Au3 K1 Sn3(010) in #59, d_slab = 11.5 Å; optB86b-vdW; theoretical band gap: 0.00 eV
Au2 Nb1 in #63; r²SCAN; density of states within about 0.4 eV of the Fermi level: 0.541 states/eV per atom
Ir1 O6 Sc2 in #136; r²SCAN; lattice constant a: 4.719 Å; lattice constant c: 9.419 Å; density: 5.987 g/cm³; mean distance to the nearest neighbour: 1.949 Å; shortest distance between two atoms: 1.887 Å
Cs2Se, (010) film, about 10 Å thick, with K for the outermost Cs; r²SCAN; ionization energy: 3.38 eV
Hg4 S1 Se1 Te8 Zn6 in #8; Stillinger-Weber (force field); shear modulus (Hill average): 18.58 GPa; Young's modulus (Hill average): 49.65 GPa; highest zone-centre vibration of the computed cell: 391.0 cm⁻¹; energy of mixing from Hg2Zn3SeTe4 and Hg2Zn3STe4 in the R3m structure: -0.245 meV/atom; Poisson's ratio (Hill average): 0.337; longitudinal speed of sound in a polycrystal: 3.362 km/s
C2 N3 Ti2 W3 in #156; HSE06; density of states within about 0.4 eV of the Fermi level: 0.169 states/eV per atom; spin polarisation near the Fermi level: -19.42 %; largest spin moment on one atom: 0.628 μB
Mo2 S3 Te5 V2 in #156, Sb substituting for Mo (site 1 of 2), 1 in every 6 substituted; v2-sregTM; density of states within about 0.4 eV of the Fermi level: 0.442 states/eV per atom; spin polarisation near the Fermi level: 6.47 %; net spin moment of the cell: 6.14 μB; largest spin moment on one atom: 1.100 μB
Rb2Sb2Al2O7 in P-3m1, F substituting for O (5-fold site), 1 in 14; MS-B86bl; net spin moment of the cell: 1 μB; largest spin moment on one atom: 0.302 μB
Fe1 Ni6(10-11) in #148, d_slab = 4.1 Å; r²SCAN+SOC; surface energy: 2.55 J/m2
CaMgLa4S6 in P2/m; GGA-PBEsol; formation energy: -2.05 eV/atom
Ca1 N2 Sn1 in #122; HSE06; theoretical widest gap near the Fermi level: 2.396 eV; theoretical gap between filled and empty levels: 2.396 eV; vs experimental value: Ca1 N2 Sn1 (R-3m): band gap = 2.3 eV (UV-vis diffuse reflectance)
F6 Pb1 Re1 in #148, neutral F self-interstitial, supercell of 32 atoms; DD-r²SCANH; theoretical widest gap near the Fermi level: 4.264 eV; theoretical gap between filled and empty levels: 0.000 eV; net spin moment of the cell: 11 μB; largest spin moment on one atom: 1.734 μB